Simulation summary

HSEsol run on ordered Mg0.25Cd0.5Zn0.25Se (space group No. 111) finished: volume = 25.9 Å³ per atom
HSEsol run on Mg6La4CuAg (space group No. 42) finished: density of states within about 0.4 eV of the Fermi level = 0.648 states/eV per atom
r²SCAN run on SnPAsO6 (space group P312) finished: formation energy = -1.58 eV per atom
LDA run on Zr4GaC2P (space group No. 187) finished: formation energy = -1.00 eV per atom
SevenNet-l3i5 (machine-learned potential) run on LaY2Tl3Se6 (space group No. 12) finished: transverse speed of sound in a polycrystal = 1.687 km/s, elastic Debye temperature = 179.0 K
GGA-PBEsol run on ordered Cd0.25Hg0.75Se0.5S0.25Te0.25 (space group No. 8) (remark: without LO-TO splitting) finished: highest zone-center phonon = 246 cm⁻¹
PET-MAD-S 1.6 (machine-learned potential) run on M-fergusonite lutetium orthoniobate, +2% biaxial strain in the (001) plane finished: volume = 12.1 Å³ per atom
r2SCAN+D3(BJ) run on Ag2TeBr6 (space group No. 148), on the lattice of Ag2TeCl6 (remark: without LO-TO splitting) finished: highest zone-center phonon = 192 cm⁻¹
HSE run on TaNiGa (space group No. 107) finished: bulk modulus = 192 GPa
r²SCAN run on MgCd2Se2Te (space group No. 44) (remark: without LO-TO splitting) finished: highest zone-center phonon = 278 cm⁻¹
SevenNet-0 (machine-learned potential) run on LaIr2B2N (space group No. 139), +0.8% uniaxial strain along [001] (remark: without LO-TO splitting) finished: highest zone-center phonon = 719 cm⁻¹
PET-OMat-S (machine-learned potential) run on B20 RuGe (space group No. 198), +2% uniaxial strain along [111] finished: volume = 14.8 Å³ per atom
PET-MAD-S 1.6 (machine-learned potential) run on In5N2AsSb2 (space group No. 8) finished: bulk modulus = 67 GPa
r²SCAN run on TiRuAl2 (space group No. 123) finished: elastic Debye temperature = 539.0 K
optPBE-vdW run on TiP-type zirconium monoarsenide finished: volume = 20.9 Å³ per atom; vs observed: volume 20.16 Å³/atom (diffraction)
HSE run on Rh2ZnAl (space group No. 225), +1% uniaxial strain along [001] finished: calculated band gap = 0.00 eV
GGA-PBEsol run on SrPdCuGe2 (space group No. 119) finished: volume = 18.8 Å³ per atom
GGA-PBEsol run on Ti2Hf2CN3 (space group Imm2) finished: bulk modulus = 273 GPa
GGA-PBEsol run on ordered Cd0.25Hg0.75Se0.75Te0.25 (space group No. 160) finished: elastic constant C44 = 12.18 GPa, Poisson's ratio (Hill average) = 0.367, longitudinal speed of sound in a polycrystal = 3.002 km/s, transverse speed of sound in a polycrystal = 1.374 km/s, elastic Debye temperature = 148.3 K
r²SCAN run on MgV2O6 (magnesium metavanadate) (space group No. 12), -1.6% biaxial strain in the (001) plane (remark: doubtful: this method may have relaxed the cell to another structure than the given one) finished: lattice constant a = 9.599 Å, lattice constant b = 3.389 Å, lattice constant c = 7.112 Å, density = 3.212 g/cm³, mean distance to the nearest neighbour = 1.730 Å, shortest distance from O to its first shell of neighbours = 1.623 Å; vs observed: MgV2O6 (monoclinic brannerite-type, C2/m): a = 9.296, b = 3.5, c = 6.741 Å (powder XRD, on the paper's own axes)
PET-MAD-S 1.6 (machine-learned potential) run on CdGe3C2 (space group No. 156), at 5 GPa (remark: without LO-TO splitting) finished: highest zone-center phonon = 749 cm⁻¹
LDA (VWN) run on ordered Ta0.5Nb0.5N (space group No. 157) (remark: doubtful) finished: density of states within about 0.4 eV of the Fermi level = 0.126 states/eV per atom
GGA-PBEsol run on δ-AuSn (space group No. 194), +1% uniaxial strain along [11-20], other dimensions held finished: phonon-limited resistivity at 300 K = 11.1 μΩ cm; vs observed: unstrained AuSn (P63/mmc): resistivity 8 μΩ cm (298 K)
GGA-PBEsol run on ordered Sn0.4Ge0.6 (space group No. 166) finished: lowest optical phonon at the zone centre (negative if imaginary) = 28.63 cm⁻¹, mean lattice thermal conductivity at 300 K = 7.203 W/(m K), lattice thermal conductivity across the c axis at 300 K = 8.725 W/(m K), mean lattice thermal conductivity at 300 K with a single isotope of each element = 7.597 W/(m K)